Simulation summary

LiCuBr2 (P-4m2), sheet, 4L; HSE06; VBM depth below vacuum 6.7 eV
wurtzite CdTe (P63mc); PBE; volume per atom 36 Å³ per atom; vs experimental value: CdTe (F-43m): volume 34.01 Å³/atom (diffraction)
MnP-type NiSi (Pnma), (001) surface, 11.2 Å film; PBE; average distance from each atom to its closest neighbor 2.283 Å; slab thickness d between the centres of the outermost atoms 9.778 Å; minimum distance between any two atoms 2.254 Å
CSi4 (C2/m), (1 1 0)-oriented surface, 4.8-Å-thick slab; LDA (remark: doubtful); electronic DOS in a window of about ±0.2 eV centered on the Fermi energy 0.194 states/eV per atom
Ni23B6 (Fm-3m), neutral Ni-site vacancy (V(Ni)) (next to 4 Ni), 29-atom cell, B-rich growth conditions; r2SCAN (remark: doubtful: it includes the strain energy of another functional's geometry); energy of formation 0.9 eV
ordered AlAs0.5Sb0.5 (P3m1), (11-20)-oriented surface, 6.3-Å-thick slab; HSE06@PBE; calculated E_gap 1.1 eV
alpha-Li3N, neutral Li-site vacancy (V(Li)) (6-fold site), 32-atom cell, Li-rich growth conditions; PBEsol; energy of formation 1.3 eV
YAl3O6 (R3); PBE; calculated largest gap near EF 5.285 eV; calculated energy gap between occupied and unoccupied states 5.285 eV
ScAl5N6 (R3); r2SCAN; unit cell dimension a 5.528 Å; lattice parameter c 14.91 Å
cubic CsCdCl3 (Pm-3m); HSE06@PBE; calculated E_gap 3.0 eV; vs experimental value: CsCdCl3 (P63/mmc): optical gap 4.75 eV (optical absorption)
ordered Hf0.5Ti0.5N (P4/mmm), (1 1 0)-oriented surface, 6.6-Å-thick slab; PBE; surface formation energy 1.4 J/m2
SrZn2P2 (P-3m1); PBEsol; unit cell dimension a 4.048 Å; lattice parameter c 7.022 Å; vs experimental value: a = 4.1 Å (powder, Guinier X-ray diffraction)
3R-MoSSe; HSE06; calculated E_gap 1.4 eV; vs experimental value: MoSSe (P3m1): optical gap 1.68 eV (film, 1 layer, photoluminescence)
CuNi2I6 (C2/m), sheet, 2L; r2SCAN+rVV10 (remark: not the ground state); density of states at the Fermi energy 0.539 states/eV per atom; spin polarization near the Fermi level 7.43 %; maximum site-projected spin moment 1.365 Bohr magnetons
GeSSe (P3m1), sheet, 1L; PBE+D3(BJ) (remark: doubtful); CBM depth below vacuum 5.5 eV
KH (Fm-3m), (110) surface, 15.9 Å film; HSE06; VBM depth below vacuum 4.1 eV
Hf3CN2 (Immm), (0 0 1)-oriented surface, 9.6-Å-thick slab; LDA (remark: doubtful: it includes the strain energy of another functional's geometry); surface formation energy 3.2 J/m2
Nb2CAs MAX phase (P63/mmc), neutral Nb vacancy, 32-atom cell, from the pure elements; PET-OMat-S (machine-learned potential); energy of formation 3.2 eV
1H-CaAlSi, (11-20)-oriented surface, 8.4-Å-thick slab; MACE-MPA-0 (machine-learned potential); surface formation energy 1.0 J/m2
phenacite-type Ge3N4, neutral N-site vacancy (V(N)) (site 1 of 2), 28-atom cell, N-rich growth conditions; PBE; energy of formation 2.4 eV
Si2C (C2221), (0 1 0)-oriented surface, 11.0-Å-thick slab; r2SCAN (remark: doubtful: the cells may differ in a second way, such as a distortion that only some of them made, so their differences needn't come from the stated change); electronic DOS in a window of about ±0.2 eV centered on the Fermi energy 0.203 states/eV per atom
TiNbC2 (R-3m); r2SCAN; unit cell dimension a 3.121 Å; lattice parameter c 15.25 Å
ordered W0.5Mo0.5Se2 (P-6m2), neutral Mo-on-W antisite (Mo(W)), relative to the pure elements, supercell of 24 atoms; LDA (remark: doubtful: it includes the strain energy of another functional's geometry); energy of formation -0.4 eV
Zn3InGaO6 (R3m), substitutional Cd impurity at the In site (Cd(In)), 1 in every 4 substituted; PBEsol (remark: doubtful); net μ_spin per cell 0.376 Bohr magnetons; maximum site-projected spin moment 0.053 Bohr magnetons